DFT results

When YCu$_5$S$_4$ (space group P2/m) is calculated with DFT-PBE, the cell volume per atom is 17.2 Å3/atom.
When LiCuS (space group P4/nmm) is calculated with r2SCAN+rVV10, the cell volume per atom is 14.2 Å3/atom.
When LiMg$_2$AlS$_4$ (space group Pmn2$_1$) is calculated with DFT-PBE, the cell volume per atom is 21.7 Å3/atom.
We ran optB86b-vdW on Tm$_2$SiI$_2$ (space group R-3m) and found that its cell volume per atom is 30.8 Å3/atom.
When Bi3AuSe2 (space group P-3m1) is calculated with r2SCAN+D4, the cell volume per atom is 28.0 Å3/atom.
When ullmannite-type BiIrSe is calculated with r2SCAN+rVV10, the cell volume per atom is 21.0 Å3/atom.
We ran DFT (r2SCAN) on Cu$_4$NiO$_5$ (space group I4/m) and found that its cell volume per atom is 9.7 Å3/atom.
We ran DFT (r2SCAN) on ScP (space group F-43m) and found that its cell volume per atom is 26.0 Å3/atom. Measurements on ScP (Fm-3m) find a volume of 18.74 Å³/atom (diffraction).
We ran r2SCAN+rVV10 on CsLiCdTe$_2$ (space group I-4m2) and found that its cell volume per atom is 33.3 Å3/atom.
We ran DFT (r2SCAN) on MoMnP (space group P21/m) and found that its cell volume per atom is 13.5 Å3/atom.
We ran hybrid DFT (HSE06) on ScAlF$_6$ (space group Fm-3m) and found that its cell volume per atom is 13.9 Å3/atom.
When RbRhO$_2$ (space group P6$_3$/mmc) is calculated with DFT-PBE, the cell volume per atom is 13.9 Å3/atom.